Calculated properties

Within TPSS, TiMoCSi in R3m, rhombohedral is found to have a density of states within about 0.2 eV of the Fermi level of 0.767 states/eV per atom and a mean Fermi velocity of 3.433 10⁵ m/s.

Within DFT-LDA, CdSiSb2 in P3m1, trigonal is found to have an energy of formation of 0.22 eV per atom.

Within SevenNet-l3i5 (machine-learned potential), LaScAl2O6 in P4/mmm, tetragonal is found to have an energy of formation of -3.07 eV per atom.

InAlBi2 in Amm2, orthorhombic was studied in PW91, where its density of states within about 0.2 eV of the Fermi level equals 0.385 states/eV per atom, its mean Fermi velocity equals 9.201 10⁵ m/s, its shear modulus (Hill average) equals 21.44 GPa, its Young's modulus (Hill average) equals 55.09 GPa, its Poisson's ratio (Hill average) equals 0.285 and its longitudinal speed of sound in a polycrystal equals 2.988 km/s.

Within GGA-PBE, GaHg in P2_13, cubic (-2% uniaxial strain along [001]) is found to have a density of states within about 0.2 eV of the Fermi level of 0.441 states/eV per atom and a uniaxial stress, positive in tension of 0.244 GPa.

Within GGA-PBEsol, Sb in P6/mmm, hexagonal is found to have a density of states within about 0.2 eV of the Fermi level of 0.548 states/eV per atom and a mean Fermi velocity of 15.33 10⁵ m/s.

Within GFN1-xTB (tight binding), LiPt7 in Fm-3m, cubic is found to have a volume of 15.6 Å³ per atom. Experiment gives LiPt7 (Fm-3m) a volume of 14.41 Å³/atom (diffraction).

GaC in P63/mmc was studied in GGA-PBE (remark: doubtful), where its lowest optical phonon at the zone centre (negative if imaginary) equals -110.9 cm⁻¹.

θ-Al2O3 in C2/m, monoclinic was studied in HSE06@PBE, where its computed band gap equals 6.47 eV. Measurements on Al2O3 (C2/m) find a band gap of 7.4 eV (θ).

ZnTiRh2 in Fm-3m, cubic was studied in PET-OMAD-S (machine-learned potential), where its volume equals 13.6 Å³ per atom.

ScBN2 in P-6m2, hexagonal was studied in DFT-LDA (remark: without LO-TO splitting), where its top optical phonon equals 986 cm⁻¹.

Within r²SCAN, SiSn in P6_3mc, hexagonal is found to have a volume of 27.2 Å³ per atom.

La2CoO4 in I4/mmm, tetragonal (-2.4% biaxial strain in the (001) plane) was studied in SevenNet-l3i5 (machine-learned potential), where its volume equals 13.6 Å³ per atom. Experiment gives unstrained La2CoO4 (Cmce) a volume of 13.50 Å³/atom (diffraction).

Within PET-MAD-S 1.6 (machine-learned potential), Hf2Mo3C5 in R-3m, rhombohedral (+1% biaxial strain in the (0001) plane) is found to have a volume of 11.2 Å³ per atom.

antifluorite Li2Se in Fm-3m, cubic was studied in RPBE, where its computed smallest direct gap equals 3.370 eV.

CaHCl in P6_3/mmc, hexagonal was studied in GGA-PBE (remark: without LO-TO splitting), where its top optical phonon equals 1036 cm⁻¹.

Within SevenNet-0 (machine-learned potential), MgGeZnO3 in P3m1, trigonal is found to have an energy of formation of -1.64 eV per atom.

Within GGA-PBEsol, hcp Tc in P63/mmc is found to have a volume of 14.0 Å³ per atom. When it is measured, the volume is 14.30 Å³/atom (diffraction).

RuCoCu4Al6 in P2/m, monoclinic (at 3 GPa) was studied in PW91, where its density of states within about 0.4 eV of the Fermi level equals 0.436 states/eV per atom.

Ba2TiTaO6 in P4/mmm, tetragonal was studied in r²SCAN, where its density of states within about 0.2 eV of the Fermi level equals 0.231 states/eV per atom.

HfNbN2 in P-6m2 was studied in DFT-LDA, where its density of states within about 0.2 eV of the Fermi level equals 0.345 states/eV per atom and its mean Fermi velocity equals 4.571 10⁵ m/s.

Within r²SCAN, WMoN in R3m, rhombohedral is found to have a volume of 12.1 Å³ per atom.

Within PBE+D3(BJ), CaF2 in Fm-3m is found to have a computed band gap of 7.27 eV. Experiment gives it a band gap of 12.0 eV.

YScAl2O6 in P-3m1, trigonal was studied in SevenNet-l3i5 (machine-learned potential), where its energy of formation equals -3.22 eV per atom.

Within GGA-PBEsol, GeHfO2S in P4/mmm (remark: doubtful) is found to have a hole mass (harmonic mean over directions) of 1.808 m_e.

Within GGA-PBE, Pb2NbZrO6 in P4/mmm, tetragonal (+1% biaxial strain in the (001) plane) is found to have a strain normal to the (001) plane of -0.702 %.

Within r²SCAN, Ca2Au3Sb3O8 in R32, rhombohedral (remark: doubtful: it includes the strain energy of another functional's geometry) is found to have an energy of formation of -1.13 eV per atom.

Within SCAN, Hf2ZrO6 in Immm, orthorhombic (at 9 GPa) is found to have a computed smallest direct gap of 4.126 eV.

Within PBE+D3, LiH2N in Fddd is found to have an energy relative to the I-4 structure of 0.20 meV/atom.

Within EAM (force field), Fe2PtPdNi4 in Pmmm, orthorhombic (-2% biaxial strain in the (001) plane) is found to have a volume of 11.8 Å³ per atom.

Ru3NiSi4 in Pm was studied in PBEsol+SOC, where its density of states within about 0.2 eV of the Fermi level equals 0.424 states/eV per atom.

Within rigid-ion Morse (force field), GeSi2O6 in C2 is found to have a volume of 13.7 Å³ per atom.